Calculated properties

1. monoclinic TiWV2O8 (space group P2, monoclinic), 2/2 superlattice: SCAN (remark: doubtful: it includes the strain energy of another functional's geometry) formation energy from the elements -2.75 eV atom⁻¹
2. tetragonal YNbO4 (space group I-4m2, tetragonal): HSE06@PBE calculated band gap 3.75 eV [observed: YNbO4 (C2/c): optical gap 4.4 eV (at an unstated temperature, from Tauc plots of transmittance, on a single crystal)]
3. monoclinic HfTiWMoSi4 (space group Pm, monoclinic), 2/2 superlattice: DFT-PBEsol density of states N(E) averaged over approximately EF ± 0.4 eV 0.482 states/eV per atom
4. orthorhombic CoPtCu (space group Imm2, orthorhombic): LDA (VWN) (remark: doubtful: the average over energy may be far from the value at the Fermi level itself, and can even change the other way) density of states N(E) averaged over approximately EF ± 0.4 eV 1.034 states/eV per atom
5. trigonal TaNbC (space group P3m1, trigonal): DFT-PBE density of states N(E) averaged over approximately EF ± 0.4 eV 0.384 states/eV per atom
6. tetragonal CsSnClBr2 (space group P4/mmm, tetragonal): PET-OMat-S (machine-learned potential) mean atomic volume 39.3 Å³/atom
7. orthorhombic CdHgSTe (space group Pmm2, orthorhombic): DFT-PBEsol formation energy from the elements -0.29 eV atom⁻¹
8. orthorhombic HfTiSi2O8 (space group Cmmm, orthorhombic), 2/2 superlattice: DFT-r2SCAN hole eff. mass (directional harmonic avg.) 1.886 m_e
9. ordered GaTe0.5Se0.5, free-standing 2D crystal, bilayer, parallel stacking, Te over Se: LDA+SOC calculated minimum vertical band gap 0.502 eV
10. orthorhombic SiS2 (space group Ibam): PBE+D3(BJ) mean atomic volume 23.6 Å³/atom [observed: volume 24.65 Å³/atom (diffraction)]
11. Al2Ga2SbAs3 (space group P3m1), 4 + 4 superlattice: PET-MAD-S 1.6 (machine-learned potential) formation energy from the elements -0.42 eV atom⁻¹
12. Bi2S3, free-standing 2D crystal, parallel-stacked bilayer, S on top of S: PET-OMAD-S+D3(BJ) (machine-learned potential) bilayer binding energy 0.323 J/m2
13. ordered In0.5Ga0.5Se, free-standing 2D crystal: PBE+D3(BJ) calculated band gap 1.65 eV
14. orthorhombic Y4AlInN6 (space group Pmmn, orthorhombic), 2/2 superlattice: SevenNet-l3i5 (machine-learned potential) formation energy from the elements -1.18 eV atom⁻¹
15. tetragonal ordered CaTe0.5Se0.5 (space group P4/nmm, tetragonal), 4/4 superlattice: DFT-PBEsol (remark: doubtful) electron effective mass 0.34 m_e
16. monoclinic SbAsS2I2 (space group P2_1/m, monoclinic), 4/4 superlattice: r²SCAN+D3(BJ) electron effective mass 0.33 m_e
17. TaNbAsP (space group Pm), 2 + 2 superlattice: SevenNet-0 (machine-learned potential) incompressibility 171 GPa
18. monoclinic SnPbP2 (space group P2/c, monoclinic), 2/2 superlattice: DFT-PBE mean atomic volume 28.2 Å³/atom
19. InGaPAs (space group Pm): MACE-MPA-0 (machine-learned potential) mean atomic volume 25.3 Å³/atom
20. CaCl2, sheet, two layers, parallel, Cl over Ca: optB88-vdW electron affinity 2.71 eV
21. trigonal Sn4S3Se4Te (space group P3m1, trigonal): DFT (LDA) (remark: doubtful: it includes the strain energy of another functional's geometry) formation energy from the elements -0.34 eV atom⁻¹
22. TaS2, sheet: MACE-MPA-0 (machine-learned potential) (remark: doubtful: it includes the strain energy of another functional's geometry) formation energy from the elements -1.05 eV atom⁻¹
23. trigonal Cs4PdPtC4 (space group P-3m1, trigonal), 1/1 superlattice: DFT-r2SCAN formation energy from the elements -0.16 eV atom⁻¹
24. triclinic TaNbMo2As4 (space group P-1, triclinic), 2/2 superlattice: DFT-PBE formation energy from the elements -0.38 eV atom⁻¹